DFT results

At the GGA-PBE level, hcp cobalt metal (biaxial ε<sub>∥</sub> = -1.5%, (0001) plane) (remark: without LO-TO splitting) shows an ω<sub>max</sub>(Γ) of 238 cm-1. According to GGA-PBE, calcite-type cadmium(II) carbonate ((10-10) biaxial strain, ε<sub>∥</sub> = -3.6%, ε<sub>⊥</sub> = 0) has a frequency of the lowest Γ-point optical mode (negative values denote imaginary frequencies) of 63.09 cm-1, an average ε<sub>∞</sub> of 3.331 and a long-wavelength refractive index n<sub>∞</sub> averaged over polarisation directions of 1.825. As measured, unstrained CdCO3 (otavite, calcite type, R-3c) has a refractive index of 1.612 (at 589 nm, along c). According to PET-OMAD-S (machine-learned potential), InGaSeTe [Fmmm] (uniaxially strained by -0.75% along [010]) has a volume of 26.6 A^3/atom. According to mBJ, KLaZr<sub>2</sub>O<sub>6</sub> (potassium lanthanum zirconium oxide) [Fm-3m] (remark: doubtful) has a directional harmonic mean hole mass ⟨1/m<sub>h</sub>*⟩⁻¹ of 1.639 mₑ. According to GGA-PBE, HfV2GeSi [Pbcm] has a cell length a of 7.721 angstrom, a b-axis lattice constant of 7.698 angstrom and a lattice constant c of 5.171 angstrom. According to PBE0@PBE, Mg2SnGeO6 [R3] has a calculated energy gap of 5.34 eV. According to SevenNet-l3i5 (machine-learned potential), NaAg2NbS4 [I-42m] has a volume of 25.5 A^3/atom. According to GGA-PBE, Mg4PbSiO8 [F-43m] (+3% biaxial strain in the (111) plane, other dimensions held) (remark: doubtful) has a directional harmonic mean hole mass ⟨1/m<sub>h</sub>*⟩⁻¹ of 3.071 mₑ. At the GGA-PBEsol level, Li<sub>3</sub>Ag<sub>3</sub>SbAs [P3m1] shows a ρ of 6.111 g/cm3, a mean NN distance of 2.637 angstrom, a cell length a of 4.569 angstrom, a lattice constant c of 8.134 angstrom and a ⟨d<sub>NN</sub>⟩ (Sb site, 11-fold coordination) of 2.890 angstrom. At the EAM (force field) level, the Fe-Co-Pt compound Fe<sub>2</sub>Co<sub>3</sub>Pt [Cmmm] shows a volume of 11.4 A^3/atom. According to PBE+U, TaNb<sub>2</sub>VO<sub>10</sub> (tantalum niobium vanadium oxide) [Pm] has an electron effective mass of 0.98 mₑ. At the GGA-PBE level, YLuO<sub>3</sub> (yttrium lutetium oxide) [P3m1] (biaxial ε<sub>∥</sub> = -1%, (11-20) plane) shows a cell length a of 3.599 angstrom, a lattice constant c of 5.775 angstrom, a ρ of 7.915 g/cm3, a mean NN distance of 2.238 angstrom, a shortest bond length from O to its first coordination sphere of 2.152 angstrom and a longest O bond length in the first coordination shell of 2.575 angstrom. At the GGA-PBEsol level, Sn<sub>3</sub>Ge<sub>3</sub>N<sub>8</sub> [Pm] (biaxial ε<sub>∥</sub> = -0.75%, (001) plane) (remark: doubtful) shows a directional harmonic mean hole mass ⟨1/m<sub>h</sub>*⟩⁻¹ of 1.952 mₑ. At the GGA-PBE level, BaSrZr<sub>2</sub>O<sub>6</sub> (barium strontium zirconium oxide) [P4/mmm] (under 6 GPa pressure) (remark: doubtful) shows a directional harmonic mean hole mass ⟨1/m<sub>h</sub>*⟩⁻¹ of 1.232 mₑ. At the GGA-PBEsol level, HfSn<sub>3</sub>S<sub>8</sub> (hafnium tin sulfide) [R-3m] (remark: doubtful: it includes the strain energy of another functional's geometry) shows a heat of formation of -0.66 eV per atom. According to GGA-PBEsol, 4H-carborundum has a total energy with respect to the P3m1 structure of -225.8 meV atom⁻¹. According to LDA, In<sub>2</sub>Al<sub>2</sub>N<sub>3</sub>As [Cm] (uniaxially strained by -2.4% along [010]) has a calculated energy gap of 0.00 eV. At the MACE-MPA-0 (machine-learned potential) level, Na<sub>2</sub>Mn<sub>2</sub>AsP [P4mm] (remark: not the ground state) shows a volume of 18.1 A^3/atom. According to GGA-PBE, PbFCl [P63/mmc] (-1% uniaxial strain along [0001]) has a ⟨ε<sub>⊥</sub>⟩ of 0.173 %. At the PET-OMAD-S (machine-learned potential) level, HgZn<sub>4</sub>Se<sub>4</sub>Te [Imm2] (biaxial ε<sub>∥</sub> = -2.4%, (001) plane) shows a strain-induced change in total energy of 5.719 meV atom⁻¹ and a ⟨σ<sub>∥</sub>⟩ (tension positive) of -1.588 GPa. According to GGA-PBE, K<sub>2</sub>GeAs<sub>2</sub> [Ibam] (biaxial ε<sub>∥</sub> = +3%, (001) plane) has a calculated smallest valence-to-conduction band gap at the same k-point of 0.968 eV. According to HSE06@PBE, a 2D sheet of ZnGeBr<sub>6</sub> (using the CdGeBr<sub>6</sub> cell parameters) has an IP of 7.93 eV. At the LAK level, Sn<sub>2</sub>Si<sub>3</sub>Ge<sub>5</sub> [I-4m2] shows a heat of formation of 0.10 eV per atom. At the PET-OMat-S (machine-learned potential) level, elpasolite dicesium sodium yttrium hexachloride shows a volume of 32.4 A^3/atom. When it is measured, the volume is 30.97 Å³/atom (diffraction). According to AM05, V<sub>6</sub>RuGe (vanadium ruthenium germanide) [Pm-3] has a heat of formation of -0.32 eV per atom. At the GGA-PBEsol level, LuFe<sub>2</sub>O<sub>4</sub> (lutetium iron oxide) [R-3m] (magnetic ordering: ferromagnetic) shows a mean density of states in a window of roughly ±0.2 eV centred on E<sub>F</sub> of 0.503 states/eV per atom, a DOS spin polarization near E<sub>F</sub> of -90.12 % and a largest on-site spin moment of 3.502 μ_B. According to GGA-PBEsol, a 2D sheet of WMoTe<sub>4</sub> (tungsten molybdenum telluride) (in-plane ε<sub>xx</sub> = ε<sub>yy</sub> = -0.75%) has a mean density of states in a window of roughly ±0.2 eV centred on E<sub>F</sub> of 0.203 states/eV per atom, a strain-induced change in total energy of 1.960 meV atom⁻¹ and an average in-plane stress (tensile positive) of -1.020 N/m. According to PET-OMat-S (machine-learned potential), Mg<sub>5</sub>Cd<sub>2</sub>O<sub>7</sub> (magnesium cadmium oxide) [C2/m] (biaxial ε<sub>∥</sub> = -3%, (001) plane) has a volume of 10.5 A^3/atom. At the PET-OMAD-S (machine-learned potential) level, SnPbGe<sub>2</sub> (tin lead germanide) [Pmm2] (remark: without LO-TO splitting) shows an ω<sub>max</sub>(Γ) of 225 cm-1. According to GGA-PBE, Mg<sub>2</sub>SnSiN<sub>4</sub> [I-4] (remark: doubtful: it includes the strain energy of another functional's geometry) has a heat of formation of -0.71 eV per atom. At the SevenNet-l3i5 (machine-learned potential) level, PbFe<sub>2</sub>ZrO<sub>6</sub> (lead iron zirconium oxide) [R3] shows an elastic stiffness constant C<sub>44</sub> of 40.35 GPa, a Poisson's ratio ν<sub>H</sub> in the Hill approximation of 0.322, a polycrystalline longitudinal sound velocity of 5.298 km s⁻¹, a transverse acoustic velocity v<sub>T</sub> in polycrystalline form of 2.715 km s⁻¹ and a θ<sub>D</sub> from elastic constants of 389.3 K. According to GFN1-xTB (tight binding), SnSi<sub>2</sub>Ge<sub>3</sub> [C222<sub>1</sub>] has a volume of 24.4 A^3/atom.